compound & symmetry & case & lab value & functional & result \\
\hline
orthorhombic MoCaO$_{3}$ & Pnma & Sb substitutional on Ca (Sb$_{Ca}$), doped with 12.5% antimony & - & r2SCAN meta-GGA & cell parameter a 5.646 Å; unit-cell edge length b 7.764 Å; lattice parameter c 5.389 Å; average distance from the dopant site to its 8 nearest neighbors 2.564 Å; change in average atomic volume 0.673 % \\
AgH3NBr & P21/m & - & a = 4.193, b = 5.873, c = 6.757 Å (100 K, X-ray diffraction, on the paper's own axes) & HSE06 hybrid DFT & cell parameter a 4.413 Å; unit-cell edge length b 6.305 Å; lattice parameter c 6.869 Å; density ρ 3.600 g cm⁻³; average nearest-neighbor distance 1.458 Å; β (conventional cell) 98.63 ° \\
rhombohedral rubidium chloride & R3m & S substitutional on Cl (S$_{Cl}$) (site 2 of 2), doped with 12.5% sulfur & - & r2SCAN meta-GGA & cell parameter a 4.623 Å; lattice parameter c 23.73 Å; average distance from the dopant site to its 6 nearest neighbors 3.362 Å; change in average atomic volume 1.358 % \\
TiPtS4 & P-3m1 & N substituting for S (next to 3 Ti), 1 in 16 & - & r2SCAN+D3(BJ) & cell parameter a 3.474 Å; lattice parameter c 10.50 Å; average distance from the dopant site to its 3 nearest neighbors 1.943 Å; change in average atomic volume -4.390 % \\
monoclinic RuSrP$_{2}$O$_{8}$ & C2/m & Si substitutional on P (Si$_{P}$), 1-in-6 replacement & - & r2SCAN meta-GGA & cell parameter a 7.995 Å; unit-cell edge length b 5.235 Å; lattice parameter c 7.422 Å; average distance from the dopant site to its 4 nearest neighbors 1.623 Å; change in average atomic volume 0.715 % \\
trigonal ordered NbWS$_{3.5}$Se$_{0.5}$ & P3m1 & Sb substitutional on S (Sb$_{S}$) (site 7 of 7), doped with 14.3% antimony & - & r2SCAN+D3(BJ) & cell parameter a 3.235 Å; lattice parameter c 25.81 Å; average distance from the dopant site to its 3 nearest neighbors 3.001 Å; change in average atomic volume 2.850 % \\
Ce2Pt2In & P4/mbm & - & - & r2SCAN meta-GGA & cell parameter a 7.824 Å; lattice parameter c 3.742 Å; density ρ 11.38 g cm⁻³; average nearest-neighbor distance 2.904 Å; average distance between Pt and its 9 nearest neighbours 2.992 Å \\
cubic SnPdMgLi & F$\bar{4}$3m & In substitutional on Mg (In$_{Mg}$), doped with 25% indium & - & r2SCAN meta-GGA & cell parameter a 6.497 Å; average distance from the dopant site to its 8 nearest neighbors 2.848 Å; change in average atomic volume 1.902 % \\
orthorhombic Al$_{8}$Cu$_{4}$La & Immm & - & - & r2SCAN meta-GGA & cell parameter a 5.128 Å; unit-cell edge length b 8.860 Å; lattice parameter c 8.860 Å \\
orthorhombic Cd$_{3}$S$_{2}$Te & Fdd2 & Se substitutional on S (Se$_{S}$) (site 3 of 3), 1-in-8 replacement & - & r2SCAN meta-GGA & cell parameter a 8.659 Å; unit-cell edge length b 25.99 Å; lattice parameter c 12.21 Å; average distance from the dopant site to its 4 nearest neighbors 2.659 Å; change in average atomic volume 1.101 % \\
tetragonal ZnCu$_{6}$Pt & P4/mmm & Sn substitutional on Zn (Sn$_{Zn}$), 1-in-4 replacement & - & r2SCAN meta-GGA & cell parameter a 5.193 Å; lattice parameter c 3.701 Å; average distance from the dopant site to its 12 nearest neighbors 2.654 Å; change in average atomic volume 2.128 % \\
trigonal In$_{4}$Sr$_{2}$Ba$_{3}$ & P$\bar{3}$m1 & K substitutional on Sr (K$_{Sr}$), 1-in-8 replacement & - & r2SCAN meta-GGA & cell parameter a 5.977 Å; lattice parameter c 11.19 Å; average distance from the dopant site to its 14 nearest neighbors 3.975 Å; change in average atomic volume 1.142 % \\
triclinic ordered Ta$_{0.5}$Nb$_{0.5}$As$_{0.5}$P$_{0.5}$ & P1 & Hf substitutional on Nb (Hf$_{Nb}$) (next to 2 As and 4 P), 1-in-12 replacement & - & DFT (PBEsol) & cell parameter a 3.374 Å; unit-cell edge length b 3.377 Å; lattice parameter c 17.39 Å; average distance from the dopant site to its 6 nearest neighbors 2.602 Å; change in average atomic volume 0.469 % \\
hexagonal Ga$_{3}$Ta$_{2}$Hf$_{3}$ & P6$_{3}$/mcm & Ge substitutional on Ga (Ge$_{Ga}$), 1-in-12 replacement & - & r2SCAN meta-GGA & cell parameter a 7.877 Å; lattice parameter c 5.429 Å; average distance from the dopant site to its 11 nearest neighbors 2.875 Å; change in average atomic volume -0.118 % \\
tetragonal Zn$_{4}$O$_{3}$S & I$\bar{4}$2m & Se substitutional on S (Se$_{S}$), 1-in-4 replacement & - & r2SCAN meta-GGA & cell parameter a 4.811 Å; lattice parameter c 9.404 Å; average distance from the dopant site to its 4 nearest neighbors 2.357 Å; change in average atomic volume 0.988 % \\
H1 O2 Rb1 S1 & C2/m, No. 12 & Ra-for-Rb substitution (5-fold site), 1-in-8 replacement & - & HSE06 hybrid DFT & cell parameter a 10.28 Å; unit-cell edge length b 5.916 Å; lattice parameter c 12.41 Å; change in average atomic volume 0.254 % \\
trigonal Ga$_{3}$In$_{3}$S$_{2}$Se$_{4}$ & P3m1 & Sb substitutional on Se (Sb$_{Se}$) (site 1 of 4), 1-in-12 replacement & - & r2SCAN+D3(BJ) & cell parameter a 3.812 Å; lattice parameter c 24.91 Å; average distance from the dopant site to its 3 nearest neighbors 2.807 Å; change in average atomic volume 0.950 % \\
zinc-blende mercury(II) selenide & F$\bar{4}$3m & Cr substitutional on Hg (Cr$_{Hg}$), 1-in-16 replacement & - & r2SCAN meta-GGA & cell parameter a 6.160 Å; average distance from the dopant site to its 4 nearest neighbors 2.501 Å; change in average atomic volume -1.144 % \\
aluminate sodalite Al$_{6}$Cd$_{4}$O$_{12}$Te & - & - & - & r2SCAN meta-GGA & cell parameter a 8.977 Å \\
TlNbOF4 & C2 & Ge substituting for Nb, 1 in 4 & - & DFT (PBEsol) & cell parameter a 12.02 Å; unit-cell edge length b 3.916 Å; lattice parameter c 7.732 Å; average distance from the dopant site to its 6 nearest neighbors 1.846 Å; change in average atomic volume -2.382 % \\
CsRb2MgBr5 & Immm & - & - & r2SCAN meta-GGA & cell parameter a 5.282 Å; unit-cell edge length b 7.940 Å; lattice parameter c 16.02 Å \\
Mo3ReS4Se4 & Pmm2 & - & - & r2SCAN+D3(BJ) & cell parameter a 3.216 Å; unit-cell edge length b 12.69 Å; lattice parameter c 5.633 Å \\
pyrite-type plumbic oxide & - & Sb substitutional on Pb (Sb$_{Pb}$), 1-in-8 replacement & - & r2SCAN meta-GGA & cell parameter a 5.351 Å; average distance from the dopant site to its 6 nearest neighbors 2.026 Å; change in average atomic volume -0.884 % \\
tetragonal tin ditelluride & I4/mmm & Bi substitutional on Sn (Bi$_{Sn}$), 1-in-10 replacement & - & r2SCAN+rVV10 & cell parameter a 4.385 Å; lattice parameter c 19.85 Å; average distance from the dopant site to its 5 nearest neighbors 3.094 Å; change in average atomic volume 0.414 % \\
BaHfV2O8 & P-3m1 & N substituting for O (3-fold site), 12.5% N & - & DFT (PBEsol) & cell parameter a 5.595 Å; lattice parameter c 7.279 Å; mean shortest interatomic distance from the doping site 1.746 Å; change in average atomic volume 1.510 % \\
monoclinic Al$_{4}$CoRh$_{2}$Ru & C2/m & - & - & r2SCAN meta-GGA & cell parameter a 7.208 Å; unit-cell edge length b 4.159 Å; lattice parameter c 7.213 Å; density ρ 7.716 g cm⁻³; average nearest-neighbor distance 2.511 Å; average distance between Ru and its 8 nearest neighbours 2.558 Å \\
monoclinic Pt$_{2}$IrLa$_{3}$ & C2/m & - & - & r2SCAN meta-GGA & cell parameter a 13.92 Å; unit-cell edge length b 4.598 Å; lattice parameter c 9.802 Å; density ρ 10.58 g cm⁻³; average nearest-neighbor distance 2.913 Å; β (conventional cell) 91.05 ° \\
delafossite silver aluminium oxide & R$\bar{3}$m & Cr substitutional on Al (Cr$_{Al}$), 1-in-16 replacement & - & r2SCAN meta-GGA & cell parameter a 2.887 Å; lattice parameter c 18.40 Å; average distance from the dopant site to its 6 nearest neighbors 1.982 Å; change in average atomic volume 0.528 % \\
monoclinic Pt$_{2}$Rh$_{3}$Ru$_{2}$ & C2/m & - & - & r2SCAN meta-GGA & cell parameter a 8.590 Å; unit-cell edge length b 3.818 Å; lattice parameter c 6.068 Å; density ρ 15.18 g cm⁻³; average nearest-neighbor distance 2.671 Å; β (conventional cell) 97.99 ° \\
tetragonal ordered In$_{0.6}$Ga$_{0.4}$N & I$\bar{4}$m2 & Cd substitutional on In (Cd$_{In}$) (site 2 of 2), 1-in-15 replacement & - & r2SCAN meta-GGA & cell parameter a 3.372 Å; lattice parameter c 24.29 Å; average distance from the dopant site to its 4 nearest neighbors 2.220 Å; change in average atomic volume 0.129 % \\
Zr2InAl & I4/mmm & Cd substituting for Al, 1 in 8 & - & r2SCAN meta-GGA & cell parameter a 4.368 Å; lattice parameter c 8.696 Å; average distance from the dopant site to its 12 nearest neighbors 3.109 Å; change in average atomic volume 0.628 % \\
tetragonal AuZr$_{2}$Ge$_{2}$ & P4/mbm & Hf substitutional on Zr (Hf$_{Zr}$), 1-in-12 replacement & - & r2SCAN meta-GGA & cell parameter a 6.865 Å; lattice parameter c 3.898 Å; average distance from the dopant site to its 6 nearest neighbors 2.818 Å; change in average atomic volume -0.213 % \\